First-principles data

At the PBE level, 3R-InCuO₂ shows a volume of 14.5 Å³/atom. In the lab, it shows a volume of 13.60 Å³/atom (diffraction).
According to GW (G₀W₀@PBE), Al₃InO₆ in R3 has a calculated band gap of 5.56 eV.
At the PBE level, a 2D sheet of Ga₆Te₂SeS₃ (remark: doubtful) shows an ionization energy of 5.28 eV.
At the PBE+D3(BJ) level, the (11-20) facet of ZnCdSe₂ in R3m (slab thickness = 10.3 Å) shows an ionization energy of 5.63 eV.
According to PBEsol, the (100) facet of Si₅C₂Ge₃ in Imm2 (slab thickness = 7.0 Å) has a surface energy of 1.11 J/m2.
According to PBEsol, the (100) facet of Zn₃SSe₂ in Cmc2₁ (slab thickness = 17.6 Å) has an electron affinity of 3.91 eV.
According to revTPSS, ZnCdMg₂TeSO₂ in Pm (remark: doubtful: this method may have relaxed the cell to another structure than the given one) has a formation energy of -1.25 eV/atom.
According to PBE, the (111) surface of Mg2Pb in Fm-3m (4.0 Å film) has an electron affinity of 3.54 eV.
At the PBEsol level, Sn₂Ni₃Sb₂ in C2/m shows a lattice constant a of 12.10 Å, a lattice constant b of 4.022 Å, a lattice constant c of 5.301 Å, a density of 8.769 g/cm³, a mean distance to the nearest neighbour of 2.575 Å and a β of the conventional cell of 105.4 °.
At the PBE level, CuP₂ in P2₁/c shows a volume of 16.3 Å³/atom. When CuP2 (P21/c) is measured, the volume is 16.14 Å³/atom (diffraction).
At the WC level, the (111) surface of cubic Ag2O in Pn-3m (5.4 Å film) shows an electron affinity of 4.67 eV.
According to PET-OMAD-S (machine-learned potential), CuSeS in Pca2₁ has a volume of 16.9 Å³/atom.
At the PBEsol level, the (110) surface of CeHfN2 in P4/mmm (4.8 Å film) shows a work function of 2.46 eV.
At the PBE level, a (11-20) film of LiPd (about 10 Å thick, with Cd for the outermost Li) shows a density of states within about 0.2 eV of the Fermi level of 0.331 states/eV per atom.
At the PBEsol level, Ge2STe in Cm (under -2% of biaxial strain in the (100) plane ({0001} on the underlying hexagonal axes)) shows a lattice constant a of 7.254 Å, a lattice constant b of 3.902 Å and a lattice constant c of 6.664 Å.
At the PBEsol level, the (110) facet of Heusler Rh₂MnGe in Fm-3m (slab thickness = 8.5 Å) shows a mean distance to the nearest neighbour of 2.532 Å, a distance between the film's outermost nuclei of 6.632 Å and a shortest distance between two atoms of 2.470 Å.
At the PBE level, Al₂Ba₃Si₂ in Immm shows a density of states within about 0.2 eV of the Fermi level of 0.490 states/eV per atom.
According to LDA, the (010) facet of TiHfSi₂ in Pmc2₁ (slab thickness = 15.4 Å) (remark: doubtful: it includes the strain energy of another functional's geometry) has a surface energy of 2.90 J/m2.
At the PBEsol level, the neutral V_Al defect in AlCsO₂ in Fd-3m (32-atom host supercell) shows a net spin moment of the cell of 3 μB and a largest spin moment on one atom of 0.662 μB.
According to PBE, the (10-10) facet of Ni₂CoSi₆ in P-3m1 (slab thickness = 13.2 Å) has a density of states within about 0.2 eV of the Fermi level of 0.315 states/eV per atom.
According to r2SCAN, the (100) facet of Cd₂SeTe in Pmn2₁ (slab thickness = 8.9 Å) has an electron affinity of 3.88 eV.
According to r2SCAN, the (010) facet of Ni₂GeSi in Pmc2₁ (slab thickness = 17.2 Å) has a surface energy of 2.17 J/m2.
At the rigid-ion Morse (force field) level, the (100) facet of SnZnO₃ in C2/m (slab thickness = 12.6 Å) shows a surface energy of 1.03 J/m2.
At the PW91 level, the (110) facet of Lu₂Si₂O₇ in C2/m (slab thickness = 10.6 Å) (remark: doubtful: it includes the strain energy of another functional's geometry) shows a surface energy of 1.06 J/m2.